Simulation summary

the AgTe2(100) surface (#205) was studied in r2SCAN+rVV10, where its electron work function equals 4.99 eV.

ilmenite-type zinc metatitanate (#148) was studied in G0W0@r2SCAN (with r2SCAN's spin-orbit coupling added), where its calculated minimum direct gap minus fundamental gap from G0W0 with spin-orbit coupling equals 0.02 eV.

Within DFT-r2SCAN, Zn9Sc2Y (#166) is found to have an E_f of -0.38 eV per atom.

CdMg2O3 (#164) was studied in Boltzmann equation in r2SCAN, where its wave-like tunneling fraction of the lattice thermal conductivity at 300 K from the Boltzmann transport equation with r2SCAN equals 3.72 %, its highest-to-lowest directional ratio of lattice thermal conductivity κ_l at 300 K obtained by solving the BTE with r2SCAN force constants equals 1.46, its lowest directional κ_L at 300 K (r2SCAN, phonon BTE) equals 8.01 W/mK, its mean relative spectral width of the phonon modes at 300 K from Boltzmann transport theory at the r²SCAN level equals 1.87 % and its BTE-calculated mean phonon thermal conductivity κ_ph at 300 K using the r²SCAN functional equals 10.45 W/mK.

Within r2SCAN, from the optical spectrum, Sc4Se3S (Cmmm) is found to have a plasma frequency ω_p of the free electrons of 3.63 eV.

Within isotropic Eliashberg theory in r2SCAN, CdPt7Si2 (#139) is found to have a superconducting critical temperature T_c (isotropic Migdal–Eliashberg, r2SCAN) of 0.0 K.

SnCd2SiAs4 (#82) was studied in DFT-r2SCAN, where its lattice thermal conductivity along the a axis at 300 K from the Boltzmann transport equation with r2SCAN equals 6.31 W/mK, its κ_L along b at 300 K (r2SCAN, phonon BTE) equals 6.31 W/mK, its c-axis lattice thermal conductivity at 300 K from the Boltzmann transport equation with r2SCAN equals 5.67 W/mK, its κ-weighted median phonon MFP (r2SCAN, BTE, 300 K) equals 225.8 nm, its κ_L (avg., isotopically pure, 300 K, r2SCAN-BTE) equals 6.18 W/mK and its fractional four-phonon contribution to the inverse lifetime of heat-carrying phonons at 300 K from Boltzmann transport theory at the r2SCAN level equals 13.6 %.

Rh3Nd3Si (#63) was studied in DFT-r2SCAN (remark: 4f moments left out), where its magnetic moment equals 0.00 Bohr magnetons per atom.

Ga2SiTe (#122) (temperature: 300, carriers: electrons, doping: 19) was studied in strained cells' stresses (r2SCAN+rVV10), where its longitudinal modulus M passed to AMSET equals 107 GPa.

Within an independent-particle absorption spectrum (r2SCAN, shifted to HSE06's gap), La2MgTiO6 (P21/c) is found to have a calculated energy of the absorption threshold above the fundamental gap of 0.14 eV, a birefringence value (Δn) at λ = 589 nm of 0.027 and an index of refraction at 589 nm of 2.15.

magnesium cyanamide (#166) was studied in DFT-r2SCAN, where its Debye velocity v_D equals 3.37 km s⁻¹, its maximum speed of sound in any direction equals 12.77 km s⁻¹, its minimum sound velocity over all directions equals 1.48 km s⁻¹, its characteristic acoustic impedance of the polycrystalline material equals 19.0 MRayl and its Cahill–Watson–Pohl κ_L,min at T = 300 K equals 1.29 W/mK.

The (210) surface of DyTiSbO6 (Pna21) was studied in DFT-r2SCAN (remark: 4f levels left out), where its ionization energy equals 6.00 eV.

Within phonons at Γ and the response to a field (r2SCAN), HgCu2SiS4 (#31) is found to have an ε_s (AMSET input) of 12.5 and an effective phonon energy for polar optical scattering of 20 meV.

Within r2SCAN+rVV10, SnCa2SiAs4 (#82) is found to have a volumetric mass density of 4.18 g/cm³, an energy relative to the most stable decomposition products of 113 meV per atom and a cohesive energy of 3.76 eV per atom.

BeZn4S5 (#82) was studied in TASK, where its calculated TASK band gap indirectness (E_dir − E_g) equals 0.00 eV.

tetradymite-type Bi2Te2Se (#166) was studied in r2SCAN+rVV10, where its calculated E_g^dir equals 0.54 eV. Measurements on it find a band gap of 0.3 eV (n-type).

Within r2SCAN+rVV10, the GaHgSbTe(01-15) surface (#160) is found to have a surface energy of 0.50 J/m2.

Hf4C3 (C2/m) was studied in r2SCAN, from the Fermi surface, where its ⟨ħω_p⟩ equals 3.51 eV.

Within DFT-r2SCAN, zinc cyanamide (#122) is found to have an ε_elec from r2SCAN of 3.51.

Within AMSET in r2SCAN, Ag2InAlO4 (P-3m1) (temperature: 300, carriers: electrons, doping: 19) is found to have an electron mobility at 300 K (AMSET) of 162 cm2/V·s, a S (AMSET, n_e = 10¹⁹ cm⁻³, T = 300 K) of -166 μV/K and a peak n-type thermoelectric power factor S²σ at 300 K from AMSET of 4.5 μW/(cm K²).

Cu2BeSnS4 (I-42m) was studied in DFT-r2SCAN, where its E_f equals -0.61 eV per atom.

Within derived from AMSET without the carriers' screening of phonons (r2SCAN's bands fitted to HSE06's, with spin-orbit coupling), and from the phonons' Boltzmann equation (r2SCAN+rVV10), GaCuTeS (#9) is found to have a p-type zT_max at 600 K with κ_lat extrapolated from 300 K of 0.23.

Co7Sc4Ge6 (#229) was studied in r2SCAN+rVV10, where its plasmonic figure of merit −ε′/ε″ at 633 nm equals 0.00, its reflectance at 633 nm equals 58 %, its average interband ε_2 from 800 to 2500 nm equals 28.4, its mean absorption cross section per unit volume of a small sphere in water at wavelengths from 700 to 1350 nm equals 3.12 μm² per μm³ and its mean absorption cross section per unit volume of a small sphere in water at wavelengths from 400 to 700 nm equals 12.5 μm² per μm³.

Within DFT-HSE06, FeBiLi4Te2O12 (#1) is found to have a calculated band gap E_g of 2.39 eV.

the chromium antimonate(110) surface (#109) was studied in DFT-r2SCAN, where its surface energy equals 1.55 J/m2.

Within r2SCAN's bands fitted to HSE06's (with spin-orbit coupling), InCdPS (#160) is found to have a HSE06+SOC band gap of the bands used of 1.49 eV.

ε-vanadium oxyphosphate (#9) was studied in DFT-r2SCAN, where its rigidity modulus equals 42 GPa and its Young's modulus E equals 102 GPa.

InSnSb (P3m1) was studied in r2SCAN+rVV10, where its rigidity modulus equals 24 GPa and its Young's modulus E equals 61 GPa.

Within at 0 K, r2SCAN, CaMg3GeN4 (Cm) is found to have a largest linear electro-optic coefficient at constant strain of 4.90 pm/V, a best-direction ratio of clamped n³r to the dielectric constant along the field of 3.58 pm/V and a maximum n³r (clamped) of 55.5 pm/V.

Within DD-RSH-CAM with spin-orbit coupling, ordered Cd0.8Zn0.2Te (#160) is found to have a calculated DD-RSH-CAM minimum direct gap minus fundamental gap of 0.00 eV.

As (Pm-3m) was studied in r2SCAN+rVV10, where its volumetric mass density equals 6.35 g/cm³, its energy relative to the most stable decomposition products equals 129 meV per atom, its cohesive energy equals 2.93 eV per atom and its electronic DOS g(E_F) equals 0.39 per eV per atom. As measured, As (R-3m) has a cohesive energy of 303 kJ/mol (atomisation enthalpy). As measured, As (rhombohedral, R-3m) has a density of 5780 kg/m³, or 5.78 g/cm³.

germanium diarsenide (#55) was studied in DFT-HSE06, where its calculated E_g^dir equals 1.36 eV. Experimentally, GeAs2 (Pbam) has a band gap of 1.06 eV.